Computed values

| crystal | space group | functional | average volume per atom [Å3/atom] | expt. |
|---|---|---|---|---|
| Ba2MgP2 | Cmc2_1 | r2SCAN+rVV10 | 30.2 | - |
| Br3CLiN2Sr2 | Fd-3m | r2SCAN meta-GGA | 21.8 | - |
| As3In4Sb | P-43m | r2SCAN+rVV10 | 29.7 | - |
| RbSmTe2 | R-3m | r2SCAN+rVV10 | 37.9 | - |
| C2NdNi | Amm2 | r2SCAN meta-GGA | 13.2 | - |
| SrAlTaO5 | C2/c | r2SCAN meta-GGA | 13.3 | - |
| CaMnGe2O6 | C2/c | r2SCAN+U | 12.4 | - |
| Mn3GaVSe8 | R3m | r2SCAN meta-GGA | 22.3 | - |
| CrO8P2Sr | C2/m | r2SCAN+U | 12.4 | - |
| PRhS | P2_13 | r2SCAN meta-GGA | 15.1 | - |
| CuMgO8S2 | P2_1/c | r2SCAN meta-GGA | 11.6 | - |
| La2MnAgAs2O2 | P-4m2 | r2SCAN meta-GGA | 19.6 | - |
| Ag2CuFeO4 | P2/m | r2SCAN+U | 12.1 | - |
| distrontium divanadate | C2/m | r2SCAN meta-GGA | 16.4 | Sr2V2O7 (P41): volume 14.50 Å³/atom (diffraction) |
| Li2S4SnSr | I-42m | r2SCAN meta-GGA | 22.4 | volume 21.94 Å³/atom (296 K, diffraction) |
| CdCrO4 | Cmcm | r2SCAN meta-GGA | 14.3 | volume 14.29 Å³/atom (diffraction) |
| zirconium tungstate | Pmn2_1 | r2SCAN meta-GGA | 18.1 | ZrW2O8 (P213): volume 17.44 Å³/atom (diffraction) |
| AuLa2OP2 | C2/m | r2SCAN meta-GGA | 21.2 | - |
| SRO327 | Ccce | r2SCAN meta-GGA | 13.1 | Sr3Ru2O7 (I4/mmm): volume 12.96 Å³/atom (diffraction) |
| InTeBr | P21/c | r2SCAN+rVV10 | 34.7 | volume 34.31 Å³/atom (diffraction) |
| BaAsF | Cmcm | r2SCAN+rVV10 | 23.6 | - |
| platinum cobalt oxide delafossite | - | r2SCAN meta-GGA | 10.2 | - |
| Zn3Al2S6 | R3 | r2SCAN meta-GGA | 20.7 | - |
| CaHfSi2O7 | C2 | r2SCAN meta-GGA | 12.3 | - |